Calculated properties

formula & symmetry & system & observed & functional & result \\
\hline
Sc$_4$HfTiN$_6$ & C2/m & - & - & DFT-r2SCAN & volume 11.0 Å³/atom \\
Na$_2$LuIn$_3$Te$_6$ & P$\bar{3}$m1 & spin-orbit: if heavy & - & the Boltzmann equation for a metal (on r2SCAN's electron-phonon coupling, with PBEsol's spin-orbit correction) & phonon-limited resistivity at 300 K in r2SCAN, with any correction for spin-orbit coupling 71.29 μΩ cm; phonon-limited resistivity at 300 K along the best direction 47.91 μΩ cm; ratio of the highest to the lowest resistivity by direction 61.48; mean free path of electrons at 300 K in r2SCAN, with any correction for spin-orbit coupling 8.9 nm; Drude lifetime of the electrons at 300 K in r2SCAN, with any correction for spin-orbit coupling 9.5 fs; resistivity at 300 K of a square wire 8 nm wide in r2SCAN, with any correction for spin-orbit coupling 72.0 μΩ cm \\
CdTe$_3$ & Cc & temperature: 600, bands: hse06, carriers: holes, doping: 19 & - & perturbation theory (r2SCAN) & electronic permittivity, as AMSET was given it 20.7 \\
DyScZn$_2$Ga$_2$ & P3m1 & - & - & DFT-PBEsol & volume 18.1 Å³/atom \\
InSbTe & P$\bar{3}$m1 & - & - & anisotropic Eliashberg theory in r2SCAN & superconducting temperature by anisotropic Eliashberg theory in r2SCAN 4.3 K \\
LiCuS & F$\bar{4}$3m & - & - & DFT-r2SCAN & electronic permittivity by r2SCAN 6.46 \\
TlBiTe$_2$ & P6$_3$/mmc & - & - & DFT-HSE06 & calculated least direct gap 0.95 eV \\
HgZn$_2$Te$_3$ & Cc & - & - & r2SCAN+rVV10 & calculated band gap 0.97 eV \\
(102) ZnAl$_2$Te$_4$ surface & I$\bar{4}$2m & - & - & DFT-r2SCAN & surface energy 0.41 J/m2 \\
triclinic ZnMoO$_4$ & - & - & volume 14.27 Å³/atom (diffraction) & DFT-r2SCAN & volume 14.4 Å³/atom \\
LuZrHgTl$_5$ & P4/mmm & - & - & DFT-r2SCAN & energy of formation -0.09 eV/atom \\
Ba2MgF6 & P-3m1 & (01-11) surface & - & DFT-r2SCAN & surface energy 0.58 J/m2 \\
CuAu2TaSe4 & P-42m & - & - & DFT-r2SCAN & net moment 0.00 μB/atom \\
Ba$_6$Sr$_4$Mg$_2$Ga$_2$OsTa$_2$W$_3$O$_{30}$ & Immm & - & - & r2SCAN+U & volume 12.9 Å³/atom \\
CdAu2SiS4 & I-42d & - & - & r2SCANh & calculated band gap 3.45 eV \\
Nb$_2$AsSe$_2$ & P6$_3$/mmc & - & - & DFT-r2SCAN & net moment 0.00 μB/atom \\